Computed values

Within PBE+D3(BJ), a two-dimensional (2D) nanosheet of rhombohedral WS₂ (2-layer-thick film) is found to have a cleavage energy of 0.6 J/m2. Within PBE+D3(BJ), a Sb-on-Te substitution (site 4 of 5) in W₄Se₃Te₅ (Pm) (dopant: Sb, 20%) is found to have a lattice constant a of 6.125 Å, a lattice constant b of 3.361 Å, a mean distance from the doped site to its 3 nearest neighbours of 2.783 Å and a change in volume per atom of -1.628 %. ScAlO3 (R3c) was studied in PBE (remark: doubtful), where its electron effective mass equals 2.83 m_e. Within PBE+D3(BJ), a sheet of ScSbSeTe2 (R3m) (3 layers) is found to have a mean distance to the nearest neighbour of 2.840 Å, a height between the outermost atoms of 26.65 Å and a mean spacing of the layers of 9.851 Å. Within LDA (VWN), NaCl-type AlAs is found to have a density of states within about 0.2 eV of the Fermi level of 0.412 states/eV per atom and a mean Fermi velocity of 7.494 10⁵ m/s. AlGa₃PAs₂Sb (Cm) was studied in GFN1-xTB (tight binding), where its volume equals 24 Å³/atom. Within PBE, a (0 1 0)-oriented surface of TiPtSi₂ (Pmn2₁) (t_film = 5.5 Å) (remark: doubtful: it includes the strain energy of another functional's geometry) is found to have a surface energy of 1.6 J/m2. A (1 1 0)-oriented surface of rock-salt AgI (t_film = 12.7 Å) was studied in PBE0@PBE, where its electron affinity equals 3.7 eV. Within PET-OMAD-S (machine-learned potential), a (1 1 1)-oriented surface of NiSi₂ (Fm-3m) (t_film = 6.3 Å) is found to have a surface energy of 1.2 J/m2. Within PBEsol, a (0 0 1)-oriented surface of cotunnite-type BaBr₂ (t_film = 4.9 Å) is found to have an electron affinity of 2.4 eV. Within AM05, a (1 1 0)-oriented surface of BiNbTe₄ (Imma) (t_film = 5.7 Å) (remark: doubtful: the gap is so narrow that the bands may be crossed or inverted) is found to have a theoretical smallest direct gap of 0.112 eV. Within PW91, a (100)-oriented film of Pt₂GeSi (approximately 8 Å in thickness, {110}-oriented in the parent tetragonal frame, tin in place of the outermost germanium) is found to have a density of states within about 0.2 eV of the Fermi level of 0.364 states/eV per atom. Within RPBE, a (1 1 0)-oriented surface of zinc-blende InAs (F-43m) (t_film = 8.8 Å) is found to have an ionization potential of 4.8 eV. When the (110) surface of InAs (F-43m) is measured, the ionisation energy is 5.42 eV ((110) face). A two-dimensional (2D) nanosheet of Bi₂Te₃ (R-3m) (3-layer-thick film) was studied in PET-OMAD-S+D3(BJ) (machine-learned potential), where its cleavage energy equals 0.7 J/m2. Within revTPSS, a neutral Ge interstitial in Ge3Si5 (P3m1) (32-atom cell, Ge-rich) (remark: doubtful: it includes the strain energy of another functional's geometry) is found to have a formation energy of 2.6 eV. A (11-20)-oriented surface of WC-type NbN (t_film = 8.8 Å) was studied in PBE, where its density of states within about 0.2 eV of the Fermi level equals 0.555 states/eV per atom. Within LDA, a (0 0 1)-oriented surface of Ge-III (slab thickness 7.0 Å, H-passivated) is found to have an ionization potential of 4.8 eV. A neutral missing Cd atom (next to 1 S and 3 Se) in Cd₂Zn₂S₃Se (P3m1) (32-atom simulation cell) was studied in SCAN, where its theoretical widest gap near the Fermi level equals 1.568 eV and its theoretical gap between filled and empty levels equals 0.000 eV. Within HSE06@PBE, InGa₃Al₂As₆ (Pm) is found to have a theoretical band gap of 1.4 eV. Cd₂TeS (P4/mmm) was studied in r2SCAN, where its theoretical band gap equals 0.0 eV. Within PET-MAD-S 1.6 (machine-learned potential), a (11-20)-oriented surface of InGaBi₂ (R-3m) (t_film = 4.3 Å) is found to have a surface energy of 0.3 J/m2. Within PBEsol, a (11-20)-oriented surface of In₄GaP₃As₂ (R3m) (t_film = 4.2 Å) is found to have an electron affinity of 3.7 eV. A (0 0 1)-oriented surface of thenardite (Na₂SO₄) (t_film = 15.4 Å) was studied in SCAN, where its electron affinity equals 1.8 eV. The (100) surface of WRuO4 (Cmmm) (13.5 Å film) was studied in PBE, where its work function equals 5.6 eV. Within TPSS, Sr₈GaHg₇ (Fd-3m) (widely separated impurity pair) is found to have a density of states within about 0.4 eV of the Fermi level of 0.657 states/eV per atom. Within PBE, F substituting for O in Cu2O (Pn-3m) (1 in 8) (remark: doubtful) is found to have a substitution energy of 1.0 eV. Within r2SCAN, a (0001)-oriented surface of β-WSi₂ (t_film = 11.0 Å) is found to have a work function of 4.2 eV. In experiments on WSi2 (I4/mmm), the work function is 4.7 eV (approximate mid-value of reported values). Within PET-MAD-S 1.6 (machine-learned potential), a (0001)-oriented surface of GaP (R-3m) (t_film = 12.9 Å) is found to have a surface energy of 1.6 J/m2. Experimentally, GaP (F-43m) has a surface energy of 2 J/m² (single crystal, (111) face, indentation bend fracture). Within PBEsol, a (0 1 0)-oriented surface of SnSiO₄ (Cmmm) (t_film = 9.7 Å) is found to have an ionization potential of 7.0 eV. Within r2SCAN, the (001) surface of SnGeO4 (I41/a) (5.4 Å film) is found to have a surface energy of 0.8 J/m2. A two-dimensional (2D) nanosheet of AlIn₂GaSe₄ was studied in HSE06 (remark: doubtful), where its electron affinity equals 4.1 eV. Within PBEsol, a (10-10)-oriented surface of wurtzite AlSb (P6₃mc) (t_film = 3.8 Å) is found to have an ionization potential of 5.2 eV. Experimentally, AlSb (F-43m) has an ionisation energy of 5.2 eV.